First-principles data

compound; space group; case; theory; remark; result; lab value
TiAs; P6₃/mmc; at 5 GPa; r2SCAN-L; -; volume 16.7 Å³ per atom; -
K₂NaZnF₆; Fm3̄m; -; r²SCAN; doubtful: the average over energy may be far from the value at the Fermi level itself, and can even change the other way; density of states within about 0.2 eV of the Fermi level 0.842 states/eV per atom; -
Mn₂GeS₄; I4̄2m; -; PBEsol+U; -; largest spin moment on one atom 4.345 μB; Mn2GeS4 (orthorhombic, Pnma): ordered moment = 4.7 μB (for Mn, 4.2 K)
Cu2CoSiS4; I-42m; -; PBEsol; not the ground state; "density of states within about 0.2 eV of the Fermi level 0.429 states/eV per atom; spin polarisation near the Fermi level -53.75 %; largest spin moment on one atom 1.963 μB"; -
V₂MoCr; Fm3̄m; -; PBEsol; -; bulk modulus 238 GPa; -
rock-salt BaO; Fm3̄m; -; PET-OMat-S (machine-learned potential); -; volume 22.1 Å³ per atom; -
HgRh₂NiC; P4/mmm; -; HSE06; -; volume 12.8 Å³ per atom; -
Y₃Sc₂Ga₂N₇; R3̄m; -; EV93; -; electron effective mass 0.36 electron masses; -
NaTlSe2; P-6m2; -; r²SCAN; -; formation energy -0.66 eV per atom; -
Sr₂Mg₅Ga₃; Amm2; -; HSE06; -; volume 25.8 Å³ per atom; -
InCuHgSiS₄; I4̄; -; HSE06; -; formation energy -0.35 eV per atom; -
Ba2SrCaS4; P2/m; +1.5% uniaxial strain along [100]; HSE06; -; lowest optical phonon at the zone centre (negative if imaginary) 68.60 cm⁻¹; -
CePdBi; P6₃/mmc; -; HSE06; -; "density of states within about 0.2 eV of the Fermi level 0.134 states/eV per atom; spin polarisation near the Fermi level 71.04 %; largest spin moment on one atom 1.018 μB"; -
ZnAl₂O₄ spinel; -; -1.5% uniaxial strain along [111]; mBEEF; -; calculated smallest direct gap 4.863 eV; -
α-V2O5; Pmmn; +4.5% uniaxial strain along [010]; GW (G₀W₀@r2SCAN); -; calculated smallest direct gap 3.775 eV; unstrained V2O5 (Pmmn): smallest direct gap = 2.3 eV (powder, diffuse reflectance)
Ti₄ZrV₃C₄; R3m; -; r2SCAN+SOC; -; volume 12.8 Å³ per atom; -
Ga₄SiGe₃O₁₄; R3̄m; -; LDA; -; electron effective mass 0.22 electron masses; -
PtZn₃; P6₃/mmc; -; PBEsol; -; "lowest optical phonon at the zone centre (negative if imaginary) 70.49 cm⁻¹; resistivity from phonons at 300 K (in the basal plane) 9.692 μΩ cm; resistivity from phonons at 300 K (along c) 7.071 μΩ cm; electron-phonon coupling constant λ 0.400; electrons' mean free path at 300 K 10.96 nm"; -
Fr₂KBr₃; P3̄m1; -; PET-MAD-S 1.6 (machine-learned potential); -; volume 45.8 Å³ per atom; -
In4NP3; Amm2; -; GFN1-xTB (tight binding); without LO-TO splitting; highest zone-center phonon 368 cm⁻¹; -
VRuCoPt; Pmmm; -; HISS; -; "density of states within about 0.4 eV of the Fermi level 0.323 states/eV per atom; highest zone-centre vibration of the computed cell 302.7 cm⁻¹"; -
Be₂Sn₂PAs₃; C2; -; DSH; -; calculated band gap 1.44 eV; -
Pt4GeSi; P4/mmm; -; PBEsol; -; lowest optical phonon at the zone centre (negative if imaginary) 76.09 cm⁻¹; -
ErAuCu₄; F4̄3m; -1.2% biaxial strain in the (001) plane; HSE06; -; magnetic moment 0.56 μB per atom; -
Sc₄PSb₃; Cmmm; -; HSE06; -; "density of states within about 0.2 eV of the Fermi level 0.102 states/eV per atom; shear modulus (Hill average) 44.85 GPa; Young's modulus (Hill average) 112.9 GPa; Poisson's ratio (Hill average) 0.258; longitudinal speed of sound in a polycrystal 5.203 km/s; transverse speed of sound in a polycrystal 2.970 km/s"; -
AgSn; P2₁/m; -; LDA; -; formation energy 0.03 eV per atom; -
Pb5SnS5Te; P3m1; -3% biaxial strain in the (11-20) plane; rVV10; -; volume 28.3 Å³ per atom; -
Sc₂CuAgSn₂S₆; Cm; -; r2SCAN+rVV10; -; hole mass (harmonic mean over directions) 0.574 m_e; -
KTlS; P3m1; -; PBEsol; -; long-wavelength refractive index (mean over directions) 2.398; -
Li3ScAs2; P-3m1; -; PET-OMat-S (machine-learned potential); -; formation energy -0.91 eV per atom; -
TiNb₂TaC₄; Pmm2; -; HSE06; -; volume 10.8 Å³ per atom; -
Y₂IrRh; Fm3̄m; -; r²SCAN; -; volume 19.9 Å³ per atom; -